{"compound": "tetragonal NaSrHgBi", "space_group": "P42/mmc", "method": "HSE06", "remark": "without spin-orbit coupling", "calculated energy band gap [eV]": 0.43}
{"compound": "tetragonal Si7Se12S2", "space_group": "I-4", "method": "HSE06", "calculated energy band gap [eV]": 3.64}
{"compound": "triclinic Rb4LiSn8TeBr3Cl16", "space_group": "P1", "method": "HSEsol", "calculated energy band gap [eV]": 3.53}
{"compound": "delafossite AgTaN2", "space_group": "R-3m", "method": "HSE06", "calculated energy band gap [eV]": 1.82}
{"compound": "CsBrO3", "space_group": "R3m", "method": "r2SCAN", "calculated energy band gap [eV]": 4.59}
{"compound": "trigonal BaBe2As2", "space_group": "P-3m1", "method": "DD-r2SCANH with spin-orbit coupling", "calculated energy band gap [eV]": 0.65}
{"compound": "hexagonal ScOsGe", "space_group": "P-62m", "method": "PBEsol", "calculated energy band gap [eV]": 0.00}
{"compound": "trigonal Tl3InSb2Te2Se4", "space_group": "P-3m1", "method": "HSE06", "calculated energy band gap [eV]": 0.54}
{"compound": "rhombohedral TlHg3Cd3SnAs3Se12", "space_group": "R3", "method": "HSE06", "calculated energy band gap [eV]": 2.54}
{"compound": "tetragonal Ra(N3)F", "space_group": "P4/nmm", "method": "HSE06", "calculated energy band gap [eV]": 5.55}
{"compound": "pyrite-type germanium(IV) oxide", "method": "G0W0 with spin-orbit coupling", "calculated energy band gap [eV]": 3.38, "lab value": "GeO2 (rutile, P42/mnm): band gap = 4.6 eV (single crystal, spectroscopic ellipsometry)"}
{"compound": "tetragonal PbCu2O4", "space_group": "I41/a", "method": "r2SCAN+U", "calculated energy band gap [eV]": 0.16}
{"compound": "trigonal Be2(NH3)B2N2F4", "space_group": "P3", "method": "TASK", "calculated energy band gap [eV]": 5.43}
{"compound": "2H-CrS2", "space_group": "P63/mmc", "method": "HSE06+D3", "calculated energy band gap [eV]": 0.89}
{"compound": "orthorhombic ordered KCd0.5Zn0.5P", "space_group": "Pmma", "method": "HSE06", "calculated energy band gap [eV]": 1.34}
{"compound": "orthorhombic LiTb2Ni6Al7Si2", "space_group": "Cmmm", "method": "r2SCAN", "remark": "4f levels left out", "calculated energy band gap [eV]": 0.00}
{"compound": "LiOH", "space_group": "P4/nmm", "method": "r2SCAN+rVV10", "calculated energy band gap [eV]": 4.89}
{"compound": "CdMn7O12", "space_group": "Im-3", "method": "r2SCAN+U", "calculated energy band gap [eV]": 0.00}
{"compound": "orthorhombic lithium metaborate", "space_group": "Cmc21", "method": "r2SCAN", "calculated energy band gap [eV]": 5.83, "lab value": "LiBO2 (P21/c): optical gap = 7.56 eV (vacuum-UV transmission cutoff)"}
{"compound": "tetragonal Fe3Pd2", "space_group": "P4/mmm", "method": "r2SCAN", "calculated energy band gap [eV]": 0.00}
{"compound": "rhombohedral Tl2Si2O5", "space_group": "R32", "method": "HSE06", "calculated energy band gap [eV]": 4.11}
{"compound": "LiInP", "space_group": "P63/mmc", "method": "HSE06", "calculated energy band gap [eV]": 1.21}
{"compound": "tetragonal Li2Ti3Pd2AuIn3", "space_group": "I-4m2", "method": "HSEsol", "calculated energy band gap [eV]": 0.82}
{"compound": "rhombohedral TlPb6MnFeSi6O21", "space_group": "R-3", "method": "HSE06", "calculated energy band gap [eV]": 2.93}